We ran DFT-HSE06 on tetragonal K3In2Br5 [I4/mmm] and found that its calculated Eg (direct) is 2.529 eV.

We ran r2SCAN+SOC on monoclinic La3Pt2Ge4 [C2/m] (remark: doubtful: it includes the strain energy of another functional's geometry) and found that its formation energy per atom is -1.1 eV per atom.

We ran DFT-PBEsol on orthorhombic WAlO4 [Cmmm] and found that its cell volume per atom is 10 A^3/atom. In experiments on WAlO4 (C2/m), the volume is 9.78 Å³/atom (diffraction).

When tetragonal Pb5Se2Te3 [I4/mmm] is calculated with DFT-HSE06, the calculated band gap Eg is 0.9 eV.

We ran DFT-HSE06 on a neutral Ga-site vacancy (V_Ga) in rhombohedral CrGaB2O6 [R-3] (supercell of 40 atoms) and found that its calculated HOMO-LUMO gap is 2.006 eV, its net magnetic moment of the simulation cell (spin only) is 9 Bohr magnetons and its maximum atom-resolved spin moment is 2.881 Bohr magnetons.

We ran MS1 on the (110) surface of Mg2RhAu [Fm-3m] (4.5 Å film) and found that its density of states within about 0.2 eV of the Fermi energy is 0.336 states/eV per atom.

We ran SCAN0 on In at the B position (In_B) (next to 1 As and 3 P) in monoclinic Al3B3P4As2 [Cm] (1 out of 6) and found that its calculated largest energy gap near the Fermi level is 1.928 eV and its calculated HOMO-LUMO gap is 1.928 eV.

When W at the Sc position (W_Sc) (12-fold site) in cubic Sc4O [Pm-3m] (1 out of 32) is calculated with DFT-r2SCAN, the unit-cell parameter a is 4.526 Å, the average distance from the dopant site to its 12 nearest neighbors is 3.082 Å and the relative change in volume per atom is -1.702 %.